Simulation summary

orthorhombic AgCu₂In₄ in Fmm2 by PET-OMat-S (machine-learned potential) (remark: doubtful: it relaxed to a cell whose proportions differ from the given one's by over 8%) => atomic volume 20.5 Å³/atom
orthorhombic Hf₂ZrRhAu₂Al₃ in Amm2 by DFT-PBEsol => atomic volume 17.5 Å³/atom
orthorhombic BaMg₂Au in Cmcm by DFT-r2SCAN => atomic volume 28.5 Å³/atom
AgCd2AlO4 in I-42m by DFT-r2SCAN => atomic volume 14.3 Å³/atom
rhombohedral B₂PSb in R3m by DFT-PBEsol => atomic volume 14.7 Å³/atom
monoclinic Lu₃In₃Te₅Se in Cm by DFT-HSE06 => atomic volume 32.7 Å³/atom
monoclinic Sc₄S₅Se in C2/m by DFT-PBEsol => atomic volume 21.4 Å³/atom
SrAg2Zn in R-3m by PET-OMat-S (machine-learned potential) => atomic volume 24.8 Å³/atom
monoclinic K₂CaBr₄ in C2/m by r²SCAN+D3(BJ)-ATM => atomic volume 32.7 Å³/atom
CrMnAl in I4mm by MACE-MPA-0 (machine-learned potential) => atomic volume 12.2 Å³/atom
monoclinic Ba₂Mg₂BiAsH₂ in P2₁/m by PET-OMAD-S (machine-learned potential) => atomic volume 23.8 Å³/atom
tetragonal Co₂PtNi₂ in I4/mmm by DFT-PBEsol => atomic volume 11.5 Å³/atom
cubic ScZr₃N₄ in Pm-3m by N12 => atomic volume 11.5 Å³/atom
orthorhombic manganese tetraboride in Pnnm by DFT-HSE06 => atomic volume 7.1 Å³/atom [expt.: MnB4 (C2/m): volume = 7.33 Å³/atom (diffraction)]
orthorhombic Hg₂Zn₃S₂Te₃ in Imm2 by Stillinger-Weber (force field) => atomic volume 26.7 Å³/atom
Ti5Si in Cmmm by r²SCAN+rVV10 => atomic volume 16.0 Å³/atom